| compound | symmetry | system | theory | remark | result | measured |
|---|---|---|---|---|---|---|
| Ge3Si3N8 | P-6 | +2.4% biaxial strain in the (11-20) plane | PBE0@PBE | - | theoretical band gap 4.67 eV | - |
| B$_2$O$_7$PbSc$_2$ | R32 | ε_[0001] = -2%, uniaxial | r²SCAN | - | total energy per atom referenced to zero strain 1.505 meV per atom; stress along the uniaxial loading direction (positive for tension) -1.312 GPa | - |
| trigonal Se | P3221 | - | GGA-PBE | - | average volume per atom 29.3 Å3/atom | volume 26.10 Å³/atom (diffraction) |
| AgGaO$_4$V | Imma | - | PBE+U | - | enthalpy of formation -1.82 eV per atom | - |
| MgSiPAs | R3m | +3% biaxial strain in the (0001) plane, other dimensions held | GGA-PBEsol | - | theoretical band gap 0.00 eV | - |
| AlPd$_3$ | Pm$\bar{3}$m | - | GGA-PBE | - | average volume per atom 14.9 Å3/atom | - |
| AgAuTe$_4$ | P2/c | -4.5% isotropic strain within the (100) plane | PBE+D3(BJ) | - | ⟨σ$_∥$⟩ (tension positive) -2.377 GPa | - |
| Cl$_5$F$_3$Sr$_4$ | P$\bar{4}$3m | fixed Ca$_4$Cl$_5$F$_3$ cell | GGA-PBEsol | - | conduction-band effective mass 0.60 m_0 | - |
| wurtzite SiGe | P63mc | - | Tersoff (force field) | - | Hill shear modulus 56.95 GPa; VRH Young's modulus 140.1 GPa; elastic stiffness coefficient c$_{11}$ 166.6 GPa; elastic stiffness coefficient c$_{12}$ 52.45 GPa; elastic stiffness coefficient c$_{13}$ 39.88 GPa; elastic stiffness coefficient c$_{33}$ 179.2 GPa | - |
| O$_6$Pb$_2$TaTi | P4/mmm | uniaxially strained by +1.6% along [110], zero transverse strain | GGA-PBEsol | doubtful | max. atomic spin moment m$_s$ 0.000 μB | - |
| Ag$_2$Cu$_2$FP | P4mm | at 20 gigapascals | LDA | - | DOS within ~0.2 eV of E$_F$ 0.253 states/eV per atom | - |
| Mo2Ru3 | R-3m | - | GGA-PBE | - | average volume per atom 14.7 Å3/atom | - |
| GeSSe | - | nanosheet | GGA-PBEsol | doubtful | ionization energy 5.58 eV | - |
| AlN$_6$Sc$_2$Y$_3$ | P3m1 | P3m1 ordered phase, 14% dissimilar pairs | LDA | doubtful: it includes the strain energy of another functional's geometry | E − E(P3m1 order, 29% unlike pairs) 6.465 meV per atom | - |
| Pb$_3$S$_2$Se | I4/mmm | +1.6% isotropic strain within the (001) plane | GGA-PBEsol | - | theoretical direct band gap 0.422 eV | - |
| Pb2HfNbO6 | P4/mmm | at 9 GPa | GGA-PBE | - | theoretical band gap 0.00 eV | - |
| CrCuFeNi | P4mm | - | r²SCAN | doubtful: it includes the strain energy of another functional's geometry | enthalpy of formation 0.21 eV per atom | - |
| O$_4$Sn$_3$Zn | P4mm | - | rev-vdW-DF2 | - | density 5.699 g cm⁻³; average nearest-neighbour interatomic distance 2.157 Å; a 3.869 Å; lattice parameter c 9.450 Å; mean bond length between the Zn site and its 4 nearest neighbours 2.007 Å | - |
| ordered GaAs$_{0.6}$Sb$_{0.4}$ | Cm | -2.25% isotropic strain within the (001) plane | GGA-PBE | - | average volume per atom 25.5 Å3/atom | - |
| hexagonal La$_2$O$_3$ | - | (0001) in-plane biaxial strain of +1.6%, no out-of-plane cell relaxation | HSE06@PBE | - | theoretical band gap 5.63 eV | unstrained La2O3 (P-3m1): band gap 6.0 eV (indirect, approximate) |
| AlCuNiPt | F$\bar{4}$3m | - | GGA-PBEsol | - | average volume per atom 12.7 Å3/atom | - |
| AlGaSe$_3$ | R32 | - | LDA | - | enthalpy of formation -0.63 eV per atom | - |
| AsGaInSb | Pmm2 | - | GGA-PBEsol | - | enthalpy of formation -0.13 eV per atom | - |
| O$_4$OsSrZn | I4mm | - | optB86b-vdW | doubtful: it includes the strain energy of another functional's geometry | enthalpy of formation -1.52 eV per atom | - |
| Sn5MgO6 | P4mm | - | r2SCAN+D3(BJ) | - | direction-averaged hole mass m$_h$ (harmonic mean) 1.348 m_0 | - |
| 3R-MoSSe | R3m | uniaxially strained by +2% along [11$\bar{2}$0], zero transverse strain | HSE06@PBE | - | theoretical band gap 1.10 eV | MoSSe (P3m1): optical gap 1.78 eV (film, 1 layer, 0 K, photoluminescence of the neutral exciton) |
| O$_5$Ta$_2$ | Cm | [010], [001] shear strain component = +4.5% | LAK | - | theoretical band gap 3.70 eV | unstrained O5Ta2 (phase not stated): band gap 3.9 eV |
| Li$_3$O$_{12}$TaTe$_4$ | P1 | - | GGA-PBE | - | conduction-band effective mass 1.54 m_0 | - |
| HfZrC2 | P4/mmm | -0.5% uniaxial strain along [001] | SevenNet-0 (machine-learned potential) | - | total energy per atom referenced to zero strain 0.501 meV per atom; stress along the uniaxial loading direction (positive for tension) -2.514 GPa | - |
| PdSb | F$\bar{4}$3m | - | WC | - | theoretical band gap 0.00 eV | PdSb (B8_1, P63/mmc): band gap 0 eV (a metal, no gap) |
| Cu$_4$NbTi | Amm2 | -0.5% isotropic strain within the (001) plane | r²SCAN | - | distance from Cu to its farthest first-shell neighbor 2.883 Å; ε$_{zz}$ (z normal to the (001) plane) 0.561 % | - |
| NaAg2CrF6 | P21/c | - | PBE+U | - | net magnetization 0.30 μB/atom | - |